compound; space group; case; theory; remark; net moment [μB per atom]; lab value
cubic LaFeO3; -; -; PBEsol; -; 0.54; LaFeO3 (orthorhombic perovskite, Pnma): saturation moment per atom 0.0088 μB (single crystal, in a saturating field, weak ferromagnetic moment of canted antiferromagnet, bulk)
Mn3ZnS2Te2; Pm; -; HLE16; -; 0.00; -
Fe3Co2; Fmmm; -; HSE06; -; 2.53; -
MnSF; P3m1; -; r²SCAN+SOC; not the ground state; 1.33; -
Co2Ni2GeSi; P4mm; -; r2SCAN; -; 0.29; -
stannite Cu2MnSnS4; I-42m; -; BEEF-vdW; -; 0.62; saturation moment per atom 0.5875 μB (in a saturating field, 1.4 K, vibrating-sample magnetometry)
rutile VO2; P42/mnm; at p = 2.5 GPa; HSE12s; -; 0.33; -
FeIr3Rh; Cm; -; PBEsol; not the ground state; 0.53; -
VCo3Al2; P4/mmm; uniaxial strain ε = -1.2% along [001]; TASK; -; 0.38; -
Sr2Fe2OS2Cl2; I4/mmm; +1% uniaxial strain along [001]; PBEsol; -; 0.88; -
ordered MnIn0.5Ga0.5; P4/mmm; -; PBEsol; -; 1.26; -
ScCoPdIn; F-43m; -; r²SCAN+SOC; -; 0.29; -
GdLaN2; R-3m; -; HSE06; -; 1.75; -
MnAu2; I4/mmm; -; HISS; -; 1.50; saturation moment per atom 1.16 μB (tetragonal, in a saturating field, field-induced ferromagnetic state, extrapolated to infinite field and 0 K, magnetization)
VPt2S6; C2/m; on the lattice of SnPt2S6; r²SCAN+D3(BJ); -; 0.12; -
CsNdO2; R-3m; at p = 4 GPa; r2SCAN; -; 0.75; -
CaDyIr2Al; C2; -; HSE06; -; 1.03; -
ErMnIr4; F-43m; -; BLYP+U; not the ground state; 1.26; -
MnCo2Ga3; P4/mmm; ε_biax = -1.2% in the (110) plane; HLE17; -; 0.70; -
CoMn; Pm-3m; -; LDA (VWN); -; 1.99; -
CrC2; P6/mmm; on the lattice of CrB2; PBEsol; -; 0.65; -
OsNO2F6; Cmmm; at p = 6 GPa; HSE06+D3(BJ); -; 0.30; -
CoPtNi2; P4/mmm; -; PBEsol; -; 0.91; -
MnCuGa; P63/mmc; -; rev-vdW-DF2+SOC; -; 0.92; -